Simulation summary

PBEsol gives a sheet of WMoS4 (+1.5% uniaxial strain in its plane, at right angles to a shortest lattice vector) a mean electron mass of 0.38 m_e.
PBE gives tetragonal MnCoFe₃Ni₃ (No. 115) (fixed MnCoPt₃Ni₃ cell) a mean distance to the nearest neighbour of 2.580 Å and a mean distance from the Fe site to its 12 nearest neighbours of 2.672 Å.
PBEsol gives fluorite-type PtAl2 (Fm-3m) (-1% biaxial strain in the (001) plane) a lowest optical phonon at the zone centre (negative if imaginary) of 242.0 cm⁻¹.
PBE predicts that trigonal AgGaO₂ (No. 156) has a volume of 14.1 Å³/atom. As measured, AgGaO2 (Pna21) has a volume of 13.59 Å³/atom (293 K, diffraction).
LDA predicts that orthorhombic Li₂SiO₃ (No. 36) ((100) in-plane biaxial strain of -0.8%) has a hole mass (harmonic mean over directions) of 2.260 m_e, an energy relative to the unstrained cell of 0.814 meV/atom and a mean in-plane stress, positive in tension of -1.350 GPa.
LDA gives rhombohedral GeSiCSn (No. 160) an energy of formation of 0.23 eV/atom.
PBE predicts that orthorhombic Zr₃Mn₂Ge₆ (No. 59) has a volume of 17.1 Å³/atom.
PBEsol predicts that trigonal YScMn₂O₆ (No. 164) has a volume of 11.6 Å³/atom.
LDA predicts that hexagonal AlSn (No. 187) (uniaxial [0001] strain of -4.5%, laterally clamped) has a lowest optical phonon at the zone centre (negative if imaginary) of 140.1 cm⁻¹.
PBEsol predicts that ZrPtSi (P4222) (-0.5% uniaxial strain along [100]) has a volume of 19.0 Å³/atom. In the lab, unstrained ZrPtSi (Pnma) shows a volume of 16.17 Å³/atom (295 K, diffraction).
MACE-MPA-0 (machine-learned potential) gives Ga3Al2Sb3As2 (R3m) an energy of formation of -0.24 eV/atom.
rev-vdW-DF2 gives monoclinic Sn₃ZnO₄ (No. 12) a density of 5.553 g/cm³, a mean distance to the nearest neighbour of 2.113 Å, a lattice constant a of 22.42 Å, a lattice constant b of 4.036 Å, a lattice constant c of 6.419 Å and a β of the conventional cell of 90.77 °.